{"formula": "bixbyite In2O3", "case": "(001) biaxial strain, ε = +1.2%", "xc": "DFT-PBEsol", "atomic volume [A^3/atom]": 13.3, "observed": "unstrained In2O3 (Ia-3): volume 12.94 Å³/atom (diffraction)"}
{"formula": "rhombohedral IrKS2", "sg": "R-3m", "xc": "DFT-PBEsol", "atomic volume [A^3/atom]": 23.5}
{"formula": "MgLa2GeO6", "sg": "R-3", "xc": "DFT (r2SCAN)", "atomic volume [A^3/atom]": 11.7}
{"formula": "monoclinic Ag2FeInO4", "sg": "C2/m", "xc": "DFT-PBEsol", "atomic volume [A^3/atom]": 13.3}
{"formula": "tetragonal Fe2Ti3Zn", "sg": "P4/mmm", "case": "under an applied pressure of 2.5 GPa", "xc": "DFT-PBEsol", "atomic volume [A^3/atom]": 13.0}
{"formula": "RbHgBiBr3Cl3", "sg": "P1", "xc": "MACE-MPA-0 (machine-learned potential)", "atomic volume [A^3/atom]": 39.2}
{"formula": "gamma-Mg2O4Si", "xc": "DFT-PBEsol", "atomic volume [A^3/atom]": 9.4, "observed": "volume 9.36 Å³/atom (diffraction)"}
{"formula": "rhombohedral MgS4SeZn4", "sg": "R3m", "xc": "PET-OMAD-S+D3(BJ) (machine-learned potential)", "atomic volume [A^3/atom]": 19.9}
{"formula": "orthorhombic BCo", "sg": "Pnma", "case": "(010) biaxial strain, ε = -3%", "xc": "HSEsol", "atomic volume [A^3/atom]": 7.0, "observed": "unstrained BCo (Pnma): volume 7.86 Å³/atom (diffraction)"}
{"formula": "tetragonal Al2GaInZn", "sg": "I4mm", "xc": "DFT (r2SCAN)", "atomic volume [A^3/atom]": 19.0}
{"formula": "ZrV3C2N2", "sg": "Pmmm", "xc": "PET-OMAD-S (machine-learned potential)", "atomic volume [A^3/atom]": 9.5}
{"formula": "cubic GeS", "sg": "P213", "xc": "DFT-PBEsol", "atomic volume [A^3/atom]": 19.1, "observed": "GeS (Pnma): volume 20.48 Å³/atom (diffraction)"}
{"formula": "SrYAl4", "sg": "F-43m", "case": "-0.5% biaxial strain in the (110) plane", "xc": "OFR2", "atomic volume [A^3/atom]": 21.1}
{"formula": "tetragonal CuNiRh", "sg": "P4mm", "xc": "DFT-PBEsol", "atomic volume [A^3/atom]": 11.9}
{"formula": "W4Pd", "sg": "Fmmm", "xc": "vdW-DF3-opt2", "atomic volume [A^3/atom]": 15.7}
{"formula": "Ca2Fe2Ge2C", "sg": "C2/m", "xc": "DFT (r2SCAN)", "atomic volume [A^3/atom]": 16.6}
{"formula": "orthorhombic Ag3Hf2TiZr6", "sg": "Cmmm", "xc": "hybrid DFT (HSE06)", "atomic volume [A^3/atom]": 21.1}
{"formula": "tetragonal BMn2", "sg": "I4/mcm", "case": "(100) biaxial strain, ε = -1%", "xc": "DFT (r2SCAN)", "atomic volume [A^3/atom]": 8.5, "observed": "unstrained BMn2 (I4/mcm): volume 9.29 Å³/atom (diffraction)"}
{"formula": "monoclinic AlAsGa3N2P", "sg": "Cm", "xc": "hybrid DFT (HSE06)", "atomic volume [A^3/atom]": 15.8}
{"formula": "PtPd", "sg": "P-6m2", "xc": "rev-vdW-DF2", "atomic volume [A^3/atom]": 15.3}
{"formula": "orthorhombic AgCu2Ni2Pd", "sg": "Cmmm", "xc": "rMS-RPBEl", "atomic volume [A^3/atom]": 15.1}
{"formula": "monoclinic AcCuF6", "sg": "C2/m", "case": "under an applied pressure of 10 GPa", "xc": "DFT-PBEsol", "atomic volume [A^3/atom]": 11.6}
{"formula": "Cu2GaBTeSe3", "sg": "P1", "xc": "DFT-PBEsol", "atomic volume [A^3/atom]": 20.1}
{"formula": "tetragonal C2TaTi", "sg": "P4/mmm", "xc": "DFT (r2SCAN)", "atomic volume [A^3/atom]": 10.7}
{"formula": "ScSn", "sg": "Cmcm", "xc": "DFT (LDA)", "atomic volume [A^3/atom]": 22.2}
{"formula": "rock salt BrNa", "sg": "Fm-3m", "xc": "DFT (r2SCAN)", "atomic volume [A^3/atom]": 26.4, "observed": "volume 26.65 Å³/atom (305 K, diffraction)"}
{"formula": "rhombohedral In2Pd3Sc2", "sg": "R-3m", "xc": "hybrid DFT (HSE06)", "atomic volume [A^3/atom]": 19.2}
{"formula": "cubic AlOY3", "sg": "Pm-3m", "xc": "DFT-PBEsol", "atomic volume [A^3/atom]": 20.4}
{"formula": "MgZrIrAl", "sg": "F-43m", "xc": "hybrid DFT (HSE06)", "atomic volume [A^3/atom]": 16.4}
{"formula": "tetragonal Cu2GaMg", "sg": "P4/mmm", "xc": "r2SCAN+D3(BJ)", "atomic volume [A^3/atom]": 13.7}
{"formula": "Hg4RhNi", "sg": "I4/mmm", "xc": "DFT (r2SCAN)", "atomic volume [A^3/atom]": 20.5}
{"formula": "GaAl5Sb5As", "sg": "Cm", "xc": "rVV10", "atomic volume [A^3/atom]": 29.3}